Computed values

| Formula | Symmetry | System | Theory | Calculated bandgap [eV] | expt. |
|---|---|---|---|---|---|
| hexagonal V₄AuAlGe₂ | P-6m2, hexagonal | - | OFR2 | 0.00 | - |
| tetragonal Sr₂OTe | P4/nmm, tetragonal | at 4 GPa | evGW0@r2SCAN | 3.24 | - |
| tetragonal LiAgCrO₄ | I-4, tetragonal | - | HSE06 | 3.21 | - |
| trigonal TaWMo₂C₄ | P3m1, trigonal | at 1.5 GPa | PBEsol | 0.00 | - |
| monoclinic In₃AsS₃ | Cm, monoclinic | - | GW (G0W0 from r2SCAN) | 1.37 | - |
| Cd2HgTe3 | I4/mmm | - | LDA | 0.00 | - |
| Pt2Ni3TiAl6 | Amm2 | +1.5% uniaxial strain along [100] | rMS-RPBEl | 0.00 | - |
| AuVF6 | R-3 | - | HSE06 | 1.41 | - |
| SiAs | Pnnm | at 8 GPa | TM | 0.00 | SiAs (C2/m) at ambient pressure: band gap = 1.45 eV (powder, diffuse reflectance) |
| monoclinic La₂AsSe | C2/c, monoclinic | - | PBEsol | 0.00 | - |
| SrZrO3 | R3c | - | DD-RSH-CAM | 6.47 | - |
| beta-Al2TiO5 | Cmcm | - | GLLB-SC | 5.14 | - |
| HfPt2S2Se4 | P3m1 | -2.4% biaxial strain in the (0001) plane, other dimensions held | HSE06+D3 | 0.68 | - |
| tetragonal V₄NO | I4₁md, tetragonal | on the lattice of Ti4NO | HSE06 | 0.00 | - |
| trigonal ordered MgS₀.₆₂₅Se₀.₂₅Te₀.₁₂₅ | P3m1, trigonal | - | HSE06 | 2.04 | - |
| trigonal SrPt₂O₆ | P-31m, trigonal | - | HSE12 | 0.00 | - |
| orthorhombic Sr₂HgAsSb | Cmc2₁, orthorhombic | - | GW (G0W0 from r2SCAN) | 0.43 | - |
| monoclinic PbSi₄C₄Sn | Cm, monoclinic | - | HSE06 | 0.00 | - |
| tetragonal Ti₈Mn₃Ag | P4/mmm, tetragonal | - | PBEsol | 0.00 | - |
| rhombohedral ordered RbPbAs₀.₅P₀.₅ | R3m, rhombohedral | - | r2SCAN50 | 1.98 | - |
| monoclinic RhNiSi₃Ge | P2/m, monoclinic | - | PBEsol+DMFT | 0.00 | - |
| monoclinic MnFeB₈ | P2/m, monoclinic | - | PBEsol | 0.00 | - |
| orthorhombic ordered GaSb₀.₅P₀.₅ | Pmc2₁, orthorhombic | - | evGW0@r2SCAN | 1.03 | - |
| monoclinic ordered Hf₀.₅Zr₀.₅SnS₄ | C2/m, monoclinic | -2.4% biaxial strain in the (001) plane | HSE06@PBE | 1.08 | - |